Calculated properties

crystal & symmetry & case & expt. & method & remark & result \\
\hline
scheelite-type NaO4I & I41/a & +3% biaxial strain in the (001) plane, other dimensions held & - & PBE & - & CBM effective mass 0.58 m₀ \\
cubic perovskite SrZrO3 & - & - & SrZrO3 (Pnma): volume 13.79 Å³/atom (diffraction) & PBEsol & - & atomic volume 14.1 A^3/atom \\
monoclinic TiGeSiO6 & P2 & under uniaxial strain of -3% in the [010] direction & - & PET-OMAD-S (machine-learned potential) & - & strain-induced change in total energy 2.558 meV atom⁻¹; σ (uniaxial, tension positive) -1.594 GPa \\
monoclinic Co6Pd intermetallic & C2/m & - & - & PBEsol & - & smallest first-neighbour distance of palladium 2.515 Å; largest Pd–ligand distance in the first coordination shell 2.549 Å \\
trigonal cadmium zinc selenide (CdZnSe2) & P3m1 & - & - & rev-vdW-DF2 & - & atomic volume 26.6 A^3/atom \\
rhombohedral Rh4PAs & R-3m & - & - & PBE & - & DOS near E_F (about ±0.2 eV) 0.336 states/eV per atom \\
orthorhombic hafnium chromium tantalum nitride (HfCr2Ta3N6) & Pmm2 & at the lattice parameters of HfTi2Ta3N6 & - & r²SCAN & - & computed band-gap energy 0.00 eV \\
hexagonal Li6PBi & P-6m2 & +1.5% (0001) biaxial strain, out-of-plane dimension fixed & - & PBE0 & - & computed band-gap energy 1.42 eV \\
orthorhombic lanthanum titanium aluminum oxide (La2TiAl3O9) & Cmmm & - & - & AM05 & - & DOS near E_F (about ±0.4 eV) 0.200 states/eV per atom; spin polarization P close to the Fermi level 99.24 %; highest spin magnetic moment among all atomic sites 1.008 μ_B \\
monoclinic yttrium scandium nitride (YSc2N3) & P2_1/m & - & - & SevenNet-l3i5 (machine-learned potential) & - & enthalpy of formation -1.83 eV/atom \\
trigonal PdPtAsI & P3m1 & - & - & PBE & - & enthalpy of formation -0.08 eV/atom \\
trigonal cadmium mercury telluride (CdHgTe2) & P3m1 & at 4 GPa & - & MACE-MPA-0+D3(BJ) (machine-learned potential) & - & atomic volume 32.4 A^3/atom \\
trigonal Ga2InP2Sb & P3m1 & - & - & r²SCAN & - & lowest zone-centre optic mode frequency (negative when imaginary) 42.39 1/cm \\
cubic tin oxide (SnO2) & Fd-3m & - & SnO2 (P42/mnm): electronic permittivity 4.1 (approximate value) & PBEsol & - & ⟨ε_∞⟩ 2.703 \\
alpha-Si3N4 & - & biaxially strained by +1% in the (0001) plane & unstrained Si3N4 (P31c): volume 10.49 Å³/atom (diffraction) & SevenNet-l3i5 (machine-learned potential) & - & atomic volume 10.8 A^3/atom \\
WMo3 & P2/m & +1.2% uniaxial strain along [001] & - & EAM (force field) & - & strain-induced change in total energy 2.443 meV atom⁻¹; σ (uniaxial, tension positive) 4.123 GPa \\
low quartz (SiO2) & - & - & volume 12.56 Å³/atom (diffraction) & r²SCAN & doubtful & atomic volume 12.7 A^3/atom \\
Heusler LiPd2Ga & Fm-3m & - & - & r²SCAN & without LO-TO splitting & highest phonon wavenumber at q = 0 (without LO–TO splitting) 411 1/cm \\
rhombohedral yttrium scandium aluminum nitride (YSc2Al2N5) & R-3m & - & - & PBEsol & - & CBM effective mass 0.30 m₀ \\
alpha-CsCl & Pm-3m & +1% biaxial strain in the (111) plane, other dimensions held & - & PW91 & - & strain-induced change in total energy 0.068 meV atom⁻¹; avg. in-plane stress (+ = tension) 0.314 GPa \\
Co4Hf4Si7 & I4/mmm & -2% biaxial strain in the (001) plane & - & PBE & - & atomic volume 13.5 A^3/atom \\
orthorhombic rubidium palladium telluride (Rb2PdTe2) & Immm & biaxially strained by +3% in the (001) plane & - & LDA & without LO-TO splitting & highest phonon wavenumber at q = 0 (without LO–TO splitting) 193 1/cm \\
tetragonal barium strontium hafnium oxide (BaSrHf2O6) & P4/mmm & +2.4% strain along [110], no Poisson relaxation & - & PBEsol & - & mean nearest-neighbour (NN) spacing 2.229 Å; smallest first-neighbour distance of strontium 2.803 Å; largest Sr–ligand distance in the first coordination shell 3.041 Å \\
rhombohedral Mg4CePtAg2 intermetallic & R-3m & -1.5% strain along [11-20], no Poisson relaxation & - & PET-OMat-S (machine-learned potential) & - & strain-induced change in total energy 2.459 meV atom⁻¹; σ (uniaxial, tension positive) -2.320 GPa \\
rhombohedral indium aluminum arsenide (In2Al3As5) & R3m & biaxially strained by +2% in the (0001) plane & - & LDA & - & atomic volume 25.0 A^3/atom \\
MoVSn2Se8 & P2/m & at 6 GPa & - & rev-vdW-DF2 & - & unit cell dimension a 6.712 Å; cell parameter along the b axis 3.463 Å; unit-cell edge length c 10.83 Å; calculated density 6.718 g/cm^3; mean nearest-neighbour (NN) spacing 2.526 Å; smallest first-neighbour distance of vanadium 2.447 Å \\
LuCrO3 & Pnma & +2% biaxial strain in the (001) plane & - & PET-OMat-S (machine-learned potential) & not the ground state & strain-induced change in total energy 8.848 meV atom⁻¹; avg. in-plane stress (+ = tension) 6.262 GPa \\
HfO2 & P42/nmc & at 2 GPa & - & PBE & doubtful & lowest zone-centre optic mode frequency (negative when imaginary) 83.43 1/cm \\
monoclinic WP2 & - & under uniaxial strain of -3% in the [010] direction & WP2 (alpha, monoclinic OsGe2-type, C2/m): a = 8.49, b = 3.162, c = 7.456 Å (single crystal, single-crystal X-ray diffraction, on the paper's own axes); unstrained WP2 (α, C2/m): density 9.3 g/cm³ & PBEsol & - & unit cell dimension a 8.483 Å; cell parameter along the b axis 3.055 Å; unit-cell edge length c 7.512 Å; calculated density 9.598 g/cm^3; mean nearest-neighbour (NN) spacing 2.372 Å; smallest first-neighbour distance of phosphorus 2.182 Å \\
tetragonal mercury titanium oxide (Hg2TiO4) & I4/mmm & - & - & PBE & - & calculated density 9.284 g/cm^3; mean nearest-neighbour (NN) spacing 2.014 Å; unit cell dimension a 3.960 Å; unit-cell edge length c 11.70 Å; mean Ti-site bond distance (CN = 4) 1.967 Å \\
ScCu2GaO4 & P-3m1 & - & - & PBEsol & - & c33 440.7 GPa; c44 22.88 GPa; Hill-averaged Poisson ratio 0.353; polycrystalline longitudinal sound velocity 6.401 km/s; polycrystalline transverse sound velocity 3.052 km/s; Debye temperature from elastic constants 449.1 K \\
NbN & Fm-3m & - & - & PBEsol & doubtful & mean nearest-neighbour (NN) spacing 2.186 Å \\